Q: What does SevenNet-l3i5 (machine-learned potential) give for KNiCl3 [Pm-3m, No. 221] (remark: not the ground state)?
A: The atomic volume is 23.5 Å^3/atom.
Experiment gives KNiCl3 (P63cm) a volume of 23.80 Å³/atom (diffraction).

Q: What does SCAN give for low cristobalite (SiO2)?
A: The atomic volume is 14.1 Å^3/atom.
Measurements on it find a volume of 14.40 Å³/atom (338 K, diffraction).

Q: What does MACE-MPA-0+D3(BJ) (machine-learned potential) give for AsS [C2/c, No. 15]?
A: The atomic volume is 24.6 Å^3/atom.
As measured, it has a volume of 25.08 Å³/atom (diffraction).

Task: estimate the DFT-PBEsol result for Mo5Ag3 [Cmm2, No. 35].
Answer: atomic volume 15.8 Å^3/atom

Task: estimate the PET-OMat-S+D3(BJ) (machine-learned potential) result for BeSe [P63/mmc] (at 2 GPa).
Answer: atomic volume 14.0 Å^3/atom

Task: estimate the hybrid DFT (HSE06) result for BaYAlO4 [I4mm, No. 107].
Answer: atomic volume 13.2 Å^3/atom

Task: estimate the DFT-PBEsol result for LuGeSi [Cmcm, No. 63].
Answer: atomic volume 18.6 Å^3/atom

Q: What does WC give for ordered Hf0.5Zr0.5O2 [Pm, No. 6]?
A: The atomic volume is 11.2 Å^3/atom.

Q: What does HSE12s give for RuIr6Ni [P4/mmm, No. 123]?
A: The atomic volume is 13.4 Å^3/atom.

Q: What does SevenNet-l3i5+D3(BJ) (machine-learned potential) give for CCl3F3Si [C2/m, No. 12]?
A: The atomic volume is 21.5 Å^3/atom.
Measurements on it find a volume of 21.24 Å³/atom (diffraction).

Q: What does DFT (r2SCAN) give for YScZnIn [P4/nmm, No. 129]?
A: The atomic volume is 22.5 Å^3/atom.

Task: estimate the MACE-MPA-0 (machine-learned potential) result for Ti4NbCo5 [P4/mmm] (at 4 GPa).
Answer: atomic volume 13.2 Å^3/atom

Q: What does DFT-PBEsol give for CrMoO6 [P4/mmm, No. 123] (under 5 GPa pressure)?
A: The atomic volume is 12.4 Å^3/atom.

Task: estimate the DFT-PBEsol result for Pb2CdSnS4 [Cmmm, No. 65].
Answer: atomic volume 23.7 Å^3/atom

Task: estimate the rigid-ion Morse (force field) result for ZrSn3O8 [Cm, No. 8].
Answer: atomic volume 14.3 Å^3/atom

Q: What does PET-OMat-S (machine-learned potential) give for Mo4Ru5Al [P4/mmm, No. 123]?
A: The atomic volume is 14.6 Å^3/atom.